First-principles data

Calculations on ReSc6O12 [R-3] with DFT-PBEsol yield a theoretical widest gap near the Fermi level of 2.099 eV and a theoretical gap between filled and empty levels of 0.000 eV. Calculations on HfIn2MgO6 [R3] with DD-PBE0+SOC yield a theoretical widest gap near the Fermi level of 4.859 eV and a theoretical gap between filled and empty levels of 4.859 eV. With rVV10, we obtain for the P_Te defect (site 3 of 7) in Bi3Sb3Se2Te7 [P3m1] (substituted fraction x = 1/21) a theoretical widest gap near the Fermi level of 0.247 eV and a theoretical gap between filled and empty levels of 0.000 eV. Calculations on the neutral V_Br defect in Zn2PBr [I-42d] (simulation box of 32 atoms) with DFT (LDA) yield a theoretical widest gap near the Fermi level of 1.150 eV and a theoretical gap between filled and empty levels of 0.000 eV. Calculations on chalcopyrite CuGaSe2 [I-42d] with DFT-HSE06 yield a theoretical widest gap near the Fermi level of 1.392 eV and a theoretical gap between filled and empty levels of 1.392 eV. Measurements on CuGaSe2 (I-42d) find a band gap of 1.68 eV (chalcopyrite). Calculations on cadmium diarsenide (CdAs2) [I4_122] with DD-RSH-CAM yield a theoretical widest gap near the Fermi level of 0.898 eV and a theoretical gap between filled and empty levels of 0.898 eV. In experiments on CdAs2 (I4122), the band gap is 1.0 eV (298 K). With DFT-r2SCAN, we obtain for the In_Pb defect in PbMgF6 [R-3] (substituted fraction x = 1/4) a theoretical widest gap near the Fermi level of 3.939 eV and a theoretical gap between filled and empty levels of 0.000 eV. With DFT-HSE06, we obtain for Al7P5As2 [Cm] a theoretical widest gap near the Fermi level of 2.110 eV and a theoretical gap between filled and empty levels of 2.110 eV. With rev-vdW-DF2, we obtain for a neutral Te vacancy (site 3 of 4) in MgCd5S2Te4 [Cm] (24-atom cell) a theoretical widest gap near the Fermi level of 0.670 eV and a theoretical gap between filled and empty levels of 0.670 eV. Calculations on ordered In0.5Ga0.5S0.125Se0.875 [P1] with r²SCAN+D3(BJ) yield a theoretical widest gap near the Fermi level of 1.039 eV and a theoretical gap between filled and empty levels of 1.039 eV. Calculations on Ti2LaKO6 [Imm2] with DFT-HSE06 yield a theoretical widest gap near the Fermi level of 3.485 eV and a theoretical gap between filled and empty levels of 3.485 eV. With rMS-RPBEl, we obtain for ordered K0.5Na0.5InI2 [P2/m] a theoretical widest gap near the Fermi level of 2.676 eV and a theoretical gap between filled and empty levels of 2.676 eV. With r²SCAN+rVV10, we obtain for the Co_Mn defect in MnRbFrF5 [Pmmm] (substituted fraction x = 1/4) (remark: doubtful) a theoretical widest gap near the Fermi level of 1.067 eV. With DFT-HSE06, we obtain for the Cl_Br defect (site 1 of 6) in GaRbBr6 [P1] (5.56% Cl substitution) a theoretical widest gap near the Fermi level of 3.446 eV and a theoretical gap between filled and empty levels of 3.446 eV. With DFT-HSE06, we obtain for Cu substituting for Zn in La2ZnVO6 [R-3] (1 in 4) (remark: doubtful) a theoretical widest gap near the Fermi level of 1.101 eV, a theoretical gap between filled and empty levels of 1.101 eV, a net spin moment of the cell of 3 μB and a largest spin moment on one atom of 0.940 μB. With DFT-r2SCAN, we obtain for the Cd_Ag defect (next to 6 Ag and 3 Se) in Ag3CsSe2 [C2/m] (substituted fraction x = 1/18) a theoretical widest gap near the Fermi level of 0.400 eV and a theoretical gap between filled and empty levels of 0.000 eV. With DFT-PBEsol, we obtain for V substituting for Sn in SnSiO4 [Cmmm] (1 in 4) (remark: doubtful) a theoretical widest gap near the Fermi level of 0.887 eV. With GW (G₀W₀@PBEsol), we obtain for a neutral O vacancy (site 4 of 7) in Mg3CdZn3O7 [Cm] (28-atom cell) a theoretical widest gap near the Fermi level of 2.717 eV and a theoretical gap between filled and empty levels of 2.717 eV. Calculations on Pb substituting for Te (6-fold site) in Te4O9 [R-3] (1 in 8) with HLE17 yield a theoretical widest gap near the Fermi level of 1.696 eV and a theoretical gap between filled and empty levels of 0.162 eV. With DFT-HSE06, we obtain for the Pt_Cu defect (site 1 of 2) in SnCu2BeSe4 [I-4] (substituted fraction x = 1/8) a theoretical widest gap near the Fermi level of 0.229 eV and a theoretical gap between filled and empty levels of 0.000 eV. Calculations on the Mn_In defect (site 2 of 2) in diindium pentatelluride (In2Te5) [P1] (substituted fraction x = 1/8) with HSE06+D3(BJ) yield a theoretical widest gap near the Fermi level of 0.725 eV, a theoretical gap between filled and empty levels of 0.121 eV, a net spin moment of the cell of 4 μB and a largest spin moment on one atom of 4.496 μB. Calculations on the As_Zn defect in wolframite-type zinc molybdate (substituted fraction x = 1/4) with DFT-HSE06 yield a theoretical widest gap near the Fermi level of 1.638 eV, a theoretical gap between filled and empty levels of 1.638 eV and a net spin moment of the cell of 1 μB. Experimentally, ZnMoO4 (P2/c) has an optical gap of 3.17 eV (at an unstated temperature, by optical absorption, on a powder of microcrystals). Calculations on the neutral V_Cd defect (site 1 of 4) in Cd2MgTe3 [Cm] (simulation box of 36 atoms) with DFT-HSE06 (remark: doubtful: the k-mesh, or the interpolation on it, may be too coarse) yield a theoretical widest gap near the Fermi level of 1.704 eV, a net spin moment of the cell of 2 μB and a largest spin moment on one atom of 0.298 μB. Calculations on Cd substituting for Cu in SrLuCuSe3 [Cmcm] (1 in 6) with DFT-HSE06 yield a theoretical widest gap near the Fermi level of 1.957 eV and a theoretical gap between filled and empty levels of 0.000 eV. Calculations on silver sulfide (Ag2S) [Cmcm] with optB86b-vdW yield a theoretical widest gap near the Fermi level of 1.036 eV and a theoretical gap between filled and empty levels of 1.036 eV. In experiments on Ag2S (P21/c), the band gap is 1.0 eV (300 K). Calculations on the neutral Cu_i defect in Cu3FrS2 [P-3m1] (simulation box of 36 atoms) with r²SCAN+D3(BJ)-ATM yield a theoretical widest gap near the Fermi level of 0.917 eV and a theoretical gap between filled and empty levels of 0.127 eV. Calculations on the neutral V_Si defect in ordered Sn0.25Ge0.5Si0.25Se2 [P-4] (simulation box of 48 atoms) with TM yield a theoretical widest gap near the Fermi level of 0.900 eV and a theoretical gap between filled and empty levels of 0.900 eV. With DFT-HSE06, we obtain for the Al_Hg defect (site 2 of 2) in ordered Hg0.25Zn0.75Se [Cm] (16.7% Al substitution) a theoretical widest gap near the Fermi level of 1.533 eV and a theoretical gap between filled and empty levels of 0.000 eV. Calculations on the Cd_Zn defect in copper zinc silicon selenide (Cu2ZnSiSe4) [Pmn2_1] (25% Cd substitution) with DFT-HSE06 yield a theoretical widest gap near the Fermi level of 1.653 eV and a theoretical gap between filled and empty levels of 1.653 eV. In experiments on undoped Cu2ZnSiSe4 (wurtz-stannite, Pmn21), the band gap is 2.2 eV (300 K, indirect). With MVS, we obtain for ZrHf2SiC4 [P3m1] a theoretical widest gap near the Fermi level of 1.537 eV and a theoretical gap between filled and empty levels of 1.537 eV. Calculations on the neutral O_i defect in Al8NP7 [P-4m2] (simulation box of 64 atoms) with DD-RSH-CAM yield a theoretical widest gap near the Fermi level of 1.906 eV and a theoretical gap between filled and empty levels of 1.906 eV. With DFT-HSE06, we obtain for thortveitite-type calcium pyroarsenate a theoretical widest gap near the Fermi level of 5.759 eV and a theoretical gap between filled and empty levels of 5.759 eV.